Simulation summary

compound	space group	case	measured	functional	remark	result
rhombohedral B6P	R-3m	neutral interstitial B, phosphorus-rich, 28 atoms/cell	-	PET-OMat-S (machine-learned potential)	-	formation energy E_f 4.28 eV
trigonal Cd2SeTe	P3m1	Cl dopant on a Se site, 1 in every 9 substituted	-	DFT-PBEsol	-	calculated energy gap between occupied and unoccupied states 0.000 eV
orthorhombic InS	Pnnm	(010) surface, 10.7 Å film	-	WC	doubtful: it includes the strain energy of another functional's geometry	surface formation energy 0.77 J/m2
Si7Ge	R3	-	-	Tersoff (force field)	-	ΔE_mix vs. R-3 Ge and R-3 Si -2.563 meV per atom
trigonal NiAl2	P-3m1	(11-20) face, 8.3 Å thick film	-	DFT-PBEsol	doubtful: the k-mesh, or the interpolation on it, may be too coarse	density of states N(E) averaged over approximately EF ± 0.2 eV 0.513 states/eV per atom
orthorhombic MoW	Pmm2	vanadium dopant on a W site (site 3 of 4), 1 in every 16 substituted	-	rev-vdW-DF2	doubtful: it includes the strain energy of another functional's geometry	substitution energy -0.47 eV
orthorhombic Ca2Rb2Cs3As3	Imm2	-	-	AM05	-	formation energy per atom -0.65 eV/atom
rhombohedral AlGaO3	R32	-	-	DFT-PBEsol	-	static dielectric constant ε0 12.7
zinc-blende ZnS	F-43m	Se substituting for S, 1 in 16	-	MACE-MPA-0 (machine-learned potential)	-	substitution energy 0.26 eV
cubic CoAsS	P2_13	-	CoAsS (Pca21): volume = 14.49 Å³/atom (diffraction)	PET-OMat-S+D3(BJ) (machine-learned potential)	-	volume 14.0 A^3/atom
rhombohedral GeSb2Se2Te2	R-3m	-	-	MACE-MPA-0 (machine-learned potential)	-	formation energy per atom -0.05 eV/atom
trigonal GaIn5P6	P3m1	neutral interstitial Ga, 36-atom host supercell, chemical potentials taken from the elemental phases	-	SevenNet-l3i5 (machine-learned potential)	-	formation energy E_f 2.02 eV
PtPdSi	P-62m	-	-	PET-OMAD-S (machine-learned potential)	-	shear modulus (VRH average) 55.94 GPa; Hill Young's modulus EH 154.1 GPa; elastic tensor component C11 292.9 GPa; elastic tensor component C12 201.6 GPa; elastic tensor component C13 175.4 GPa; elastic tensor component C33 225.1 GPa
tetragonal NbO2	I4_1/a	-	NbO2 (distorted rutile, body-centred tetragonal, I41/a): band gap = 0.85 eV (film, optical absorption)	DFT (r2SCAN)	-	calculated largest energy gap near the Fermi level 1.699 eV; calculated energy gap between occupied and unoccupied states 0.473 eV
Hf2Se3S	Cm	-	-	DFT-PBEsol	doubtful: the gap is so narrow that the bands may be inverted	hole effective mass mh* harmonically averaged over directions 0.241 m₀
trigonal Cd2AsCl	P3m1	(11-20) face, 4.4 Å thick film	-	PBEsol+D3(BJ)	doubtful: it includes the strain energy of another functional's geometry	surface formation energy 0.32 J/m2
w-BN	P63mc	(10-10) surface, 11.0 Å film	-	non-SCC DFTB+LJ (tight binding)	-	surface formation energy 1.16 J/m2
monoclinic WMo2GeSi5	Cm	-	-	rSCAN	doubtful: it includes the strain energy of another functional's geometry	formation energy per atom -0.33 eV/atom
rhombohedral Cu2SeBr	R3m	(11-20) face, 3.9 Å thick film	-	DFT-PBEsol	-	surface formation energy 0.33 J/m2
monoclinic SnZrSe4	C2/m	two-dimensional crystal, 2-layer-thick film	-	PBE+D3(BJ)	-	average nearest-neighbor distance 2.696 Å; thickness between the outermost atoms 9.345 Å; mean layer spacing 6.129 Å
trigonal SnGe4Si	P3m1	(11-20) face, 6.1-Å-thick slab passivated with hydrogen	-	DFT-PBE	-	excess energy per unit surface area vs. the bulk and free H2 molecules 0.284 J/m2
Li2PbGeSe4	I-4	Sb substituting for Pb, 1 in 4	-	SevenNet-l3i5 (machine-learned potential)	-	substitution energy 1.12 eV
2H β-GaSe	-	two-dimensional crystal, 2-layer-thick film	GaSe (phase not stated): electron affinity = 3.35 eV	DFT (LDA)	-	conduction band minimum below the vacuum level 3.97 eV
TaWGe2Si2	-	(100) film, about 8 Å thick (on the ordered crystal's own axes)	-	DFT-PBE	-	unit-cell edge length a 3.319 Å; unit cell dimension b 6.630 Å; average nearest-neighbor distance 2.609 Å; thickness between the outermost atoms 6.951 Å